Simulation summary

At the MACE-MPA-0 (machine-learned potential) level, Hf4Fe (No. 87) (at 6 GPa) shows a lowest q = 0 optical phonon frequency ν_opt (minus sign if imaginary) of 39.72 cm⁻¹. According to PET-MAD-S 1.6 (machine-learned potential), SnCGeSi5 (No. 25) (+4.5% [001]/[010] shear strain) has a lowest q = 0 optical phonon frequency ν_opt (minus sign if imaginary) of 79.98 cm⁻¹. At the MACE-MPA-0 (machine-learned potential) level, K2PdH2 (I4/mmm) shows a volume of 21.4 Å³/atom. At the r2SCAN+SOC level, rhodium (No. 194) (-2% (0001) biaxial strain) shows a D(E) averaged from about 0.2 eV below to about 0.2 eV above EF of 1.359 states/eV per atom, a total energy per atom referenced to zero strain of 21.08 meV per atom and a half-trace of the in-plane stress tensor (compression negative) of -13.07 GPa. At the SCAN+rVV10 level, Y2TiAlC (No. 123) shows a volume of 20.0 Å³/atom. At the PET-OMAD-S (machine-learned potential) level, ordered Sn0.875Si0.125 (No. 160) (+0.75% (11-20) biaxial strain) (remark: without LO-TO splitting) shows a highest Γ-point phonon frequency of 305 cm⁻¹. At the r2SCAN+D3(BJ) level, ZrTi2SnS8 (No. 10) (+1.5% (001) biaxial strain) (remark: without LO-TO splitting) shows a highest Γ-point phonon frequency of 368 cm⁻¹. At the PBEsol+DMFT level, V6C3N (No. 146) (keeping the Ta6C3N lattice) shows a highest long-lived on-site d-electron moment in the paramagnetic (PM) phase of 0.347 Bohr magnetons, an instantaneous d-shell moment (maximum over sites) of 1.903 Bohr magnetons and a quasiparticle mass enhancement 1/Z of 1.457. According to hybrid DFT (HSE06), ordered Ge0.5Si0.5C (No. 160) (uniaxial strain ∥ [0001]: +1%, transverse dimensions constant) has a calculated band gap of 1.08 eV. As measured, SiSe2 (bulk chain structure of edge-sharing tetrahedra, Ibam) at ambient pressure has a highest zone-centre phonon of 515 cm⁻¹ (Raman). At the r2SCAN+D3(BJ) level, SiSe2 (Ibam) (at 2 GPa) (remark: without LO-TO splitting) shows a highest Γ-point phonon frequency of 512 cm⁻¹. According to Stillinger-Weber (force field), ordered Hg0.8Zn0.2S0.2Te0.8 (No. 8) has a volume of 30.6 Å³/atom. At the DFT (r2SCAN) level, AuZn5 (No. 189) (at 10 GPa) shows a lowest q = 0 optical phonon frequency ν_opt (minus sign if imaginary) of 103.8 cm⁻¹. According to DFT (PBEsol), Cs2SrZn2Se3S (No. 8) has a volume of 29.4 Å³/atom. At the rMS-RPBEl level, Zn3Al (No. 194) (remark: doubtful: it includes the strain energy of another functional's geometry) shows a ΔEf of 0.05 eV/atom. According to DD-r2SCANH, Ba2Sr2P2O (No. 139) has a calculated band gap of 1.60 eV. At the hybrid DFT (HSE06) level, Pt2Cu2Al (No. 139) shows a D(E) averaged from about 0.2 eV below to about 0.2 eV above EF of 0.152 states/eV per atom. At the r2SCAN+SOC level, NbW3 (No. 71) (at 8 GPa) shows a D(E) averaged from about 0.2 eV below to about 0.2 eV above EF of 0.362 states/eV per atom and a ⟨vF⟩ of 7.788 10⁵ m/s. According to DFT (LDA), AuAlS2 (C2) has a directionally averaged hole effective mass (harmonic mean) of 0.392 m_0. According to DFT (LDA), Al4NPAs2 (No. 82) has a calculated smallest valence-to-conduction band gap at the same k-point of 0.900 eV. At the DFT (r2SCAN) level, CaCd2In (No. 225) shows a D(E) averaged from about 0.2 eV below to about 0.2 eV above EF of 0.338 states/eV per atom. At the DFT (LDA) level, YAuInGa4 (No. 123) shows a D(E) averaged from about 0.2 eV below to about 0.2 eV above EF of 0.421 states/eV per atom. At the DFT (LDA) level, MnCo2Pb (No. 225) shows a lowest q = 0 optical phonon frequency ν_opt (minus sign if imaginary) of 192.4 cm⁻¹. At the DFT (r2SCAN) level, TiIrZnAl (No. 216) (uniaxial strain ε = -1% along [111]) shows a total energy per atom referenced to zero strain of 1.472 meV per atom and a uniaxial stress σ (positive in tension) of -3.168 GPa. According to DFT (PBEsol), Mg3ZrPt4 (No. 229) has a ΔEf of -0.83 eV/atom. According to DFT (LDA), In4Se3S (R3m) (remark: without LO-TO splitting) has a highest Γ-point phonon frequency of 269 cm⁻¹. At the DFT (r2SCAN) level, B2NP (No. 160) (-0.75% (0001) biaxial strain) shows a total energy per atom referenced to zero strain of 1.694 meV per atom and a half-trace of the in-plane stress tensor (compression negative) of -4.187 GPa. According to DFT (r2SCAN), Al4N3P (No. 156) (at 6 GPa) has a lowest q = 0 optical phonon frequency ν_opt (minus sign if imaginary) of 107.1 cm⁻¹. According to DFT (LDA), boron monoselenide (No. 164) (remark: doubtful: it includes the strain energy of another functional's geometry) has a ΔEf of -0.14 eV/atom. At the hybrid DFT (HSE06) level, CaInO2Br (No. 12) shows a mean first-shell distance ⟨R⟩ for the Br site of 2.977 angstrom. At the BEEF-vdW level, cubic antiperovskite Ca3GeO (No. 221) (remark: without LO-TO splitting) shows a highest Γ-point phonon frequency of 319 cm⁻¹. At the DFT (r2SCAN) level, ordered Hf0.5Ti0.5SnC2 (No. 156) (-1% (11-20) biaxial strain) shows a lowest q = 0 optical phonon frequency ν_opt (minus sign if imaginary) of 63.27 cm⁻¹, a relative permittivity εr (electronic contribution, averaged over directions) of 10.77 and a polarization-averaged long-wavelength refractive index of 3.282. At the hybrid DFT (HSE06) level, Hf3Au2 (No. 139) shows an elastic stiffness constant C33 of 165.5 GPa, an elastic stiffness constant C44 of 89.14 GPa, a Hill-averaged Poisson ratio of 0.304, a polycrystalline P-wave velocity of 3.727 km s⁻¹, a transverse elastic wave velocity in the polycrystal of 1.976 km s⁻¹ and a Debye temperature ΘD from the average sound velocity of 241.1 K.